Calculated properties

Task: estimate the HSE06 result for SrAs (Immm).
Answer: computed energy gap 0.41 eV

Q: What does PBEsol give for tetragonal AuGaS2 (I-42d, tetragonal)?
A: The lowest Γ-point phonon frequency excluding acoustic modes (imaginary reported as negative) is -29.06 1/cm.

Task: estimate the PET-OMAD-S (machine-learned potential) result for tetragonal BeCd3Se4 (I-42m, tetragonal) (remark: without LO-TO splitting).
Answer: highest optical phonon frequency at Γ 454 1/cm

Task: estimate the rev-vdW-DF2+U result for triclinic CuCd2As2O8 (P-1, triclinic).
Answer: max. atomic spin moment m_s 0.695 μ_B

Q: What does rMS-RPBEl give for tetragonal Rb2NaIrCl6 (I4/m, tetragonal)?
A: The formation enthalpy is -1.27 eV atom⁻¹.

Task: estimate the HISS result for orthorhombic Li3SbSe2Te2 (Cmm2, orthorhombic).
Answer: computed lowest direct band-gap energy E_dir 2.352 eV, Voigt–Reuss–Hill shear modulus 4.41 GPa, Hill-averaged Young's modulus 11.00 GPa, ν_VRH 0.246, longitudinal sound speed in the polycrystalline material 2.014 km s⁻¹ and transverse elastic wave velocity in the polycrystal 1.168 km s⁻¹

Q: What does PBEsol give for antiperovskite Ni3InN?
A: The theoretical density is 9.091 g/cm^3, the average distance from each atom to its closest neighbor is 2.068 Å, the lattice constant a is 3.819 Å and the average Ni-site bond length (2 nearest neighbors) is 1.909 Å.
In experiments on it, a = 3.862 Å (powder).

Q: What does PET-MAD-S 1.6 (machine-learned potential) give for trigonal ordered Sn0.5Ge1.5C (P3m1, trigonal) (at 2.5 GPa)?
A: The lowest Γ-point phonon frequency excluding acoustic modes (imaginary reported as negative) is 82.05 1/cm.